CeNiSi2 [Cmcm, orthorhombic] by DFT (PBE) => volume 17.0 Å³ per atom
ScInGa2O6 [P-3m1, trigonal] by DFT-LDA => mean electron mass 0.28 electron masses
palladium(II) selenide (PdSe) [Fm-3m, cubic] by r2SCAN meta-GGA => volume 18.1 Å³ per atom [experiment: PdSe (P42/mbc): volume 19.50 Å³/atom (153 K, diffraction)]
V4GeSn3 [P2/m] by DFT (PBEsol) => volume 19.0 Å³ per atom
Zn2In2O5 [P63/mmc, hexagonal] by SevenNet-l3i5 (machine-learned potential) => volume 13.5 Å³ per atom
V2WMoS8 [P-6m2] by rev-vdW-DF2 => lattice constant a 3.165 Å, lattice constant c 24.19 Å, density 5.050 g/cm³, mean distance to the nearest neighbour 2.381 Å
Co2NiGe6 [P-3m1, trigonal] by vdW-DF-cx (remark: doubtful) => density of states within about 0.2 eV of the Fermi level 0.338 states/eV per atom
Hf2WVO8 [Cmmm, orthorhombic] by BLYP => density of states within about 0.4 eV of the Fermi level 0.483 states/eV per atom, spin polarisation near the Fermi level 48.75 %, largest spin moment on one atom 2.204 μB
ScPb2SbO6 [P4/mmm] by HSE06 hybrid DFT => calculated smallest direct gap 3.386 eV
Bi2As4Se6Te3, 2D sheet by DFT-LDA => electron affinity 5.15 eV
ordered Ge0.75Si0.25 [P3m1, trigonal], [0001], [11-20] shear strain component = +6.75% by Tersoff (force field) (remark: without LO-TO splitting) => top optical phonon 438 cm⁻¹
BaPbHf2O6 [I4mm, tetragonal] by HSE06@PBE => calculated smallest direct gap 5.221 eV
HfNb4C2N3 [R3m] by DFT (PBEsol) => volume 10.9 Å³ per atom
rocksalt cadmium sulfide [Fm-3m, cubic] by r2SCAN+D3(BJ) => energy of formation -0.80 eV per atom [experiment: CdS (hexagonal, P63mc): formation enthalpy -161.9 kJ/mol]
ordered Si1.5Ge0.5C [P3m1, trigonal] by r2SCAN meta-GGA => energy of formation 0.08 eV per atom
Mg3Cd2Zn3O8 [P3m1, trigonal], -3% uniaxial deformation along [1-100] by DFT (PBE) => volume 13.2 Å³ per atom
InGaTeSe [Ima2, orthorhombic], +2% [100] uniaxial strain, lateral dimensions fixed by r2SCAN meta-GGA => energy relative to the unstrained cell 2.461 meV/atom, uniaxial stress, positive in tension 1.369 GPa
hexagonal close-packed rhodium by DFT (PBEsol) => lowest optical phonon at the zone centre (negative if imaginary) 159.3 cm⁻¹
ordered SnS1.5Se0.5 [Cm, monoclinic], (100) in-plane biaxial strain of +1.2% by BLYP+D3(BJ) (remark: doubtful) => hole mass (harmonic mean over directions) 0.998 m_e
fcc titanium by DFT-LDA => density of states within about 0.2 eV of the Fermi level 1.595 states/eV per atom, mean Fermi velocity 3.762 10⁵ m/s, shear modulus (Hill average) 34.07 GPa, Young's modulus (Hill average) 93.45 GPa, elastic constant C11 144.6 GPa, elastic constant C12 109.3 GPa [experiment: Ti (P63/mmc): Young's modulus 103 GPa (in compression); Ti (hexagonal, P63/mmc): shear modulus 44 GPa]
Na2CuF4 [P21/c, monoclinic] by DFT (PBEsol) => largest spin moment on one atom 0.694 μB
ordered InSb0.25As0.75 [P-43m, cubic] by MACE-MPA-0 (machine-learned potential) => volume 31.3 Å³ per atom
Zn4InGaO7 [P63/mmc, hexagonal], (0001) in-plane biaxial strain of +1.2% by r2SCAN meta-GGA => mean electron mass 0.20 electron masses
Ni3Cu2Al5 [P4/mmm], -1.5% uniaxial strain along [110] by DFT (PBE) => mean transverse strain 0.501 %